LuCo2Ge2 (Fmmm) by HISS -> density of states within about 0.4 eV of the Fermi energy 0.210 states/eV per atom
AlPO₄ (P2₁) by HISS+SOC -> V/N 16 Å^3/atom [experiment: AlPO4 (P3121): volume 12.89 Å³/atom (diffraction)]
MoMnIrNi (Pmmm) by r2SCAN+rVV10 (remark: doubtful) -> V/N 13 Å^3/atom
Ga2AsBi (I-42d) by DFT (PBEsol) -> compression modulus 53 GPa
TiHfIr₂ (P4/mmm) by DFT (r2SCAN) -> density of states within about 0.2 eV of the Fermi energy 0.579 states/eV per atom, ⟨v_F⟩ 3.971 10⁵ m/s, polarization-averaged intraband plasma energy 4.835 eV, ab-plane unscreened plasma frequency 4.617 eV, bare c-axis plasma frequency ω_p,c 5.242 eV, mean ρ_0 × λ over crystal directions 11.58 10⁻¹⁶ Ω m²
Cd₂HgZnS₄ (R3m), uniaxial [11̄00] strain of +3% by evGW0@r2SCAN -> calculated smallest direct gap 1.476 eV
CsTl₂InCl₆ (R3) by B3PW91 -> calculated smallest direct gap 5.124 eV
K2TaNbO6 (Imm2), -1% biaxial strain in the (010) plane by DFT (PBEsol) (remark: without LO-TO splitting) -> highest optical phonon frequency at Γ 915 1/cm